Calculated properties

At the r2SCAN meta-GGA level, SiO2 (silicon dioxide) (Ama2) (external pressure of 8 GPa) shows a volume per atom of 12 A^3/atom. Experiment gives SiO2 (P3221) at ambient pressure a volume of 13.03 Å³/atom (diffraction).
According to HSE06 hybrid DFT, HfW2 (P63/mmc) has a volume per atom of 18 A^3/atom. Measurements on HfW2 (Fd-3m) find a volume of 18.08 Å³/atom (diffraction).
According to r2SCAN meta-GGA, Mo2W2PdPt7 (Pmm2) ((001) in-plane biaxial strain of -1.5%) has a volume per atom of 15 A^3/atom.
According to r2SCAN meta-GGA, Ba2SrCaS4 (P-1) has a volume per atom of 29 A^3/atom.
According to PET-OMat-S (machine-learned potential), In9GaPb2 (P4/mmm) (remark: doubtful: it relaxed to a cell whose proportions differ from the given one's by over 8%) has a volume per atom of 28 A^3/atom.
According to SCAN, rock salt germanium monosulfide (Fm-3m) has a volume per atom of 20 A^3/atom. In the lab, GeS (Pnma) shows a volume of 20.48 Å³/atom (diffraction).
At the MACE-MPA-0 (machine-learned potential) level, Ti5Ge3O (P63/mcm) shows a volume per atom of 14 A^3/atom.
At the OFR2 level, In2TiF6 (C2/m) shows a volume per atom of 17 A^3/atom.
At the HSE06+D3 level, AlPGeS (P3m1) shows a volume per atom of 22 A^3/atom.
According to HSE12s, Zr2WAl2 (P4/mbm) has a volume per atom of 18 A^3/atom.
At the GGA-PBEsol level, Sr2Mg2SiGa (P21/m) shows a volume per atom of 26 A^3/atom.
According to MACE-MPA-0 (machine-learned potential), PtO (platinum monoxide) (Fm-3m) has a volume per atom of 13 A^3/atom. Measurements on PtO (P42/mmc) find a volume of 12.34 Å³/atom (diffraction).
According to r2SCAN meta-GGA, PtAgF6 (R-3) (+3% uniaxial deformation along [1-100]) has a volume per atom of 14 A^3/atom.
According to GGA-PBEsol, Y3Ni2MnAl3 (P-62m) (moments aligned in the same direction) has a volume per atom of 18 A^3/atom.
At the r2SCAN meta-GGA level, ScAl3N4 (P-43m) shows a volume per atom of 11 A^3/atom.
At the r2SCAN meta-GGA level, CaCoNiGa2 (P42/mmc) shows a volume per atom of 16 A^3/atom.
According to rVV10, C2H16Ga9N (P21) has a volume per atom of 14 A^3/atom.
According to GGA-PBEsol, Ba2RuPbS6 (P4/mmm) has a volume per atom of 24 A^3/atom.
At the GGA-PBEsol level, Ta4Pd4AgAu3 (C2) shows a volume per atom of 16 A^3/atom.
At the GGA-PBEsol level, TiRhAgSn (F-43m) shows a volume per atom of 16 A^3/atom.
At the GGA-PBEsol level, SrMgAg2Au3 (C2) shows a volume per atom of 20 A^3/atom.
According to SevenNet-l3i5+D3(BJ) (machine-learned potential), C4H9AsO4S (Pc) (remark: doubtful: it relaxed to a cell whose proportions differ from the given one's by over 8%) has a volume per atom of 11 A^3/atom.
At the rVV10 level, GeF4 (germanium(IV) fluoride) (C2/c) ((010) in-plane biaxial strain of +2%) shows a volume per atom of 15 A^3/atom. As measured, unstrained GeF4 (I-43m) has a volume of 16.50 Å³/atom (diffraction).
According to optB88-vdW, Sr9Cd4Bi9 (Pbam) ((010) in-plane biaxial strain of +2%) has a volume per atom of 37 A^3/atom.